First-principles data

## TiCu4Zn5 in P4/mmm
r2SCAN results
volume per atom: 13.0 A^3/atom

## MgNiSn in F-43m
r2SCAN results
volume per atom: 18.6 A^3/atom

## La₆Ge₂Bi in Immm
r2SCAN results
volume per atom: 31.9 A^3/atom

## Tl₃Pu₃TiS₈ in R3̄m
r2SCAN+rVV10 results
volume per atom: 26.9 A^3/atom

## AgIrTe₄ in P2/m
r2SCAN+rVV10 results
volume per atom: 26.4 A^3/atom

## CaAu₆Si₂ in P4/mmm
r2SCAN results
volume per atom: 18.4 A^3/atom

## RbSnGeCl₅ in C2/c
r2SCAN+rVV10 results
volume per atom: 31.5 A^3/atom

## Sc8As3P3S in R-3m
r2SCAN results
volume per atom: 20.2 A^3/atom

## Ba₃InSb₂O₉ in P3̄m1
r2SCAN results
volume per atom: 14.6 A^3/atom

## Ca₅Ge₂As₂ in Cmce
r2SCAN+rVV10 results
volume per atom: 25.7 A^3/atom

## Ba₈Au₂P in C2/m
r2SCAN results
volume per atom: 50.3 A^3/atom

## C₁₄H₈N₂O₄ in Pc
r2SCAN+rVV10 results
volume per atom: 9.9 A^3/atom

## Zr2Ni6Si in C2/m
r2SCAN results
volume per atom: 12.7 A^3/atom

## SrAu₃ in Pmmm
r2SCAN results
volume per atom: 25.0 A^3/atom

## SrMg₂₂Zn₆ in Fm3̄m
r2SCAN results
volume per atom: 22.2 A^3/atom

## C12H11BrO4 in P-1
r2SCAN+rVV10 results
volume per atom: 9.6 A^3/atom

## EuY₂Cu₂Al₇ in R3̄m
r2SCAN results
volume per atom: 18.7 A^3/atom

## Ag2AuGa8 in C2/m
r2SCAN results
volume per atom: 18.6 A^3/atom

## TaFe2Ir in P4/mmm
r2SCAN results
volume per atom: 13.6 A^3/atom

## SrSnOTe in Pnma
r2SCAN+rVV10 results
volume per atom: 25.8 A^3/atom

## CaLa₂GeN in P4/mmm
r2SCAN results
volume per atom: 24.3 A^3/atom

## BaSrCoO₄ in P2₁/m
r2SCAN+U results
volume per atom: 16.8 A^3/atom

## C₆H₆NBr in P2₁/m
r2SCAN+rVV10 results
volume per atom: 10.8 A^3/atom
experiment: volume = 11.43 Å³/atom (120 K, diffraction)

## ordered Ta₀.₅Nb₁.₅Se₃ in P6₃22
r2SCAN results
volume per atom: 20.9 A^3/atom

## pentacopper silicide in P6̄2m
r2SCAN results
volume per atom: 11.5 A^3/atom

## V₄MnRu in Cmmm
r2SCAN results
volume per atom: 13.0 A^3/atom

## Cu₆Si in R3̄m
r2SCAN results
volume per atom: 11.6 A^3/atom

## ZrTi7Co5 in Imm2
r2SCAN results
volume per atom: 14.6 A^3/atom

## Li₃ScPu₂Te₆ in C2/m
r2SCAN+rVV10 results
volume per atom: 28.4 A^3/atom

## Rb₃Ag(PO₄)₂ in P1̄
r2SCAN results
volume per atom: 18.0 A^3/atom

## Sr₂MgAg₃In₄ in P4̄m2
r2SCAN results
volume per atom: 25.9 A^3/atom

## VMnP₂ in Pmc2₁
r2SCAN results
volume per atom: 13.9 A^3/atom